With r²SCAN, we obtain for monoclinic Li<sub>2</sub>MgTc<sub>2</sub>O<sub>6</sub> (P2<sub>1</sub>, #4) a mean atomic volume of 10.3 Å³/atom.

With r²SCAN+rVV10, we obtain for monoclinic YBiS<sub>3</sub> (P2<sub>1</sub>/m, #11) (NSP calculation) a mean atomic volume of 23.8 Å³/atom.

Calculations on RuIrO3 (Pm) with r²SCAN yield a mean atomic volume of 11.0 Å³/atom.

Calculations on monoclinic Mg<sub>3</sub>MnScN<sub>4</sub> (P2/m, #10) with r²SCAN yield a mean atomic volume of 11.9 Å³/atom.

Calculations on Ca3HfO5 (Pbca) with r²SCAN yield a mean atomic volume of 13.5 Å³/atom.

Calculations on monoclinic Ni<sub>2</sub>ZrS<sub>4</sub> (P2/m, #10) with r²SCAN+rVV10 yield a mean atomic volume of 17.2 Å³/atom.

Calculations on tetragonal Ti<sub>3</sub>W<sub>5</sub>Ir<sub>2</sub> (P4/mmm, #123) with r²SCAN yield a mean atomic volume of 15.5 Å³/atom.

With r²SCAN+rVV10, we obtain for monoclinic Rb<sub>2</sub>GeS<sub>3</sub> (C2/m, #12) a mean atomic volume of 30.0 Å³/atom. Experimentally, it has a volume of 30.40 Å³/atom (296 K, diffraction).

Calculations on monoclinic NiB<sub>2</sub>O<sub>4</sub> (C2/c, #15) with HSE06 yield a mean atomic volume of 7.7 Å³/atom.

With r²SCAN, we obtain for triclinic BaCr<sub>2</sub>SnS<sub>5</sub> (P-1, #2) a mean atomic volume of 24.5 Å³/atom.

Calculations on tetragonal SrAuGaSe<sub>3</sub> (P4cc, #103) with r²SCAN yield a mean atomic volume of 25.5 Å³/atom.

With r²SCAN, we obtain for C15 Laves phase CeIr<sub>2</sub> a mean atomic volume of 18.2 Å³/atom.